Simulation summary

monoclinic ordered GeSb2Se1.5Te2.5 (space group Cm, monoclinic); HSE06; calculated largest eigenvalue gap in the neighborhood of the Fermi level 0.331 eV; calculated gap between the highest occupied and lowest unoccupied levels 0.331 eV
orthorhombic ordered ZnS0.75Te0.25 (space group Amm2, orthorhombic), neutral vacancy on the S sublattice (V_S) (site 1 of 2), periodic cell with 32 atoms; PBE0-1/3; calculated largest eigenvalue gap in the neighborhood of the Fermi level 2.968 eV; calculated gap between the highest occupied and lowest unoccupied levels 2.968 eV
monoclinic ordered In0.375Ga0.625N (space group Cm, monoclinic); r2SCAN+rVV10; calculated largest eigenvalue gap in the neighborhood of the Fermi level 1.093 eV; calculated gap between the highest occupied and lowest unoccupied levels 1.093 eV
wurtzite indium phosphide (space group P6_3mc, hexagonal); HSE06; calculated largest eigenvalue gap in the neighborhood of the Fermi level 1.450 eV; calculated gap between the highest occupied and lowest unoccupied levels 1.450 eV [measured: InP (P63mc): band gap = 1.42 eV (nanostructure, 300 K, photoluminescence)]
tetragonal AlHg2LiSe4 (space group I-4, tetragonal); LDA; calculated largest eigenvalue gap in the neighborhood of the Fermi level 0.838 eV; calculated gap between the highest occupied and lowest unoccupied levels 0.838 eV
CdI2-type nickel dioxide, Zn replacing Ni (Zn_Ni), 11.1% Zn substitution; LDA; calculated largest eigenvalue gap in the neighborhood of the Fermi level 0.448 eV; calculated gap between the highest occupied and lowest unoccupied levels 0.034 eV
InSn5O3F3Br3 (space group P1), far pair; HSE06; calculated largest eigenvalue gap in the neighborhood of the Fermi level 2.270 eV; calculated gap between the highest occupied and lowest unoccupied levels 2.270 eV
monoclinic ordered Cd0.25Hg0.25Zn0.5S (space group Pm, monoclinic), neutral Zn-on-Cd antisite defect (Zn_Cd), periodic cell with 32 atoms; sX-LDA; calculated largest eigenvalue gap in the neighborhood of the Fermi level 1.578 eV; calculated gap between the highest occupied and lowest unoccupied levels 1.578 eV
tetragonal Cs2F5In (space group P4/mmm, tetragonal), Rb replacing Cs (Rb_Cs), 1 out of 8; B3LYP; calculated largest eigenvalue gap in the neighborhood of the Fermi level 7.161 eV; calculated gap between the highest occupied and lowest unoccupied levels 7.161 eV
monoclinic As5B4Ga (space group Cm, monoclinic); PBEsol; calculated largest eigenvalue gap in the neighborhood of the Fermi level 0.290 eV; calculated gap between the highest occupied and lowest unoccupied levels 0.290 eV
monoclinic Y2C3N6 (space group C2/m), substitutional manganese on the yttrium site, 25% Mn substitution; DD-r2SCANH; calculated largest eigenvalue gap in the neighborhood of the Fermi level 2.119 eV; calculated gap between the highest occupied and lowest unoccupied levels 1.172 eV; cell spin magnetic moment 4 μ_B; largest local magnetic moment (spin contribution) 3.867 μ_B
SnPt4S10 (space group P-1), Fe substituting for Pt (site 2 of 2), 1 in 8; HSE06; calculated largest eigenvalue gap in the neighborhood of the Fermi level 0.944 eV; calculated gap between the highest occupied and lowest unoccupied levels 0.944 eV; cell spin magnetic moment 2 μ_B; largest local magnetic moment (spin contribution) 2.556 μ_B
orthorhombic ordered Cd0.125Zn0.875O (space group Pmm2, orthorhombic); HSE06; calculated largest eigenvalue gap in the neighborhood of the Fermi level 2.105 eV; calculated gap between the highest occupied and lowest unoccupied levels 2.105 eV
hexagonal N2SeZr2 (space group P6_3/mmc, hexagonal), Si replacing N (Si_N), 1 out of 16; HSE06; calculated largest eigenvalue gap in the neighborhood of the Fermi level 0.514 eV; calculated gap between the highest occupied and lowest unoccupied levels 0.132 eV; largest local magnetic moment (spin contribution) 0.144 μ_B
Cd2SSe (space group Pmm2), neutral Se vacancy (site 2 of 2), 24-atom cell; EV93; calculated largest eigenvalue gap in the neighborhood of the Fermi level 1.284 eV; calculated gap between the highest occupied and lowest unoccupied levels 1.284 eV
monoclinic ordered InP0.4As0.6 (space group C2, monoclinic), N replacing P (N_P), 1 out of 6; DD-RSH-CAM; calculated largest eigenvalue gap in the neighborhood of the Fermi level 0.429 eV; calculated gap between the highest occupied and lowest unoccupied levels 0.429 eV [measured: InP0.4As0.6 (alloy, F-43m): band gap = 0.79 eV (film, 77 K, photoluminescence)]
orthorhombic ordered Mg2.5Zn0.5N2 (space group Pmmn, orthorhombic), As replacing N (As_N) (6-fold site), 1 out of 16; rev-vdW-DF2; calculated largest eigenvalue gap in the neighborhood of the Fermi level 0.671 eV; calculated gap between the highest occupied and lowest unoccupied levels 0.671 eV
monoclinic Cl2MnN2 (space group C2/m, monoclinic), neutral Cl-on-N antisite defect (Cl_N), periodic cell with 35 atoms; r2SCAN (remark: not the ground state); calculated largest eigenvalue gap in the neighborhood of the Fermi level 2.793 eV; calculated gap between the highest occupied and lowest unoccupied levels 2.793 eV
monoclinic Al3GaN3P (space group Cm, monoclinic); HSE06; calculated largest eigenvalue gap in the neighborhood of the Fermi level 1.103 eV; calculated gap between the highest occupied and lowest unoccupied levels 1.103 eV
trigonal Pb5S5SnTe (space group P3m1, trigonal); HSE06; calculated largest eigenvalue gap in the neighborhood of the Fermi level 0.359 eV; calculated gap between the highest occupied and lowest unoccupied levels 0.359 eV
hexagonal BeCrS7Y3 (space group P6_3, hexagonal); HISS (remark: not the ground state); calculated largest eigenvalue gap in the neighborhood of the Fermi level 2.329 eV; calculated gap between the highest occupied and lowest unoccupied levels 2.329 eV; largest local magnetic moment (spin contribution) 2.958 μ_B
B1 lead selenide; HSE06; calculated largest eigenvalue gap in the neighborhood of the Fermi level 0.798 eV; calculated gap between the highest occupied and lowest unoccupied levels 0.798 eV [measured: band gap = 0.27 eV (approximate)]
trigonal ordered Ge0.75Si0.25 (space group P3, trigonal), neutral vacancy on the Si sublattice (V_Si) (site 2 of 3), periodic cell with 72 atoms; HSE06 (remark: doubtful); calculated largest eigenvalue gap in the neighborhood of the Fermi level 0.243 eV
2H-barium nickelate, Ir replacing Ni (Ir_Ni), 1 out of 6; evGW0@r2SCAN; calculated largest eigenvalue gap in the neighborhood of the Fermi level 1.591 eV; calculated gap between the highest occupied and lowest unoccupied levels 1.591 eV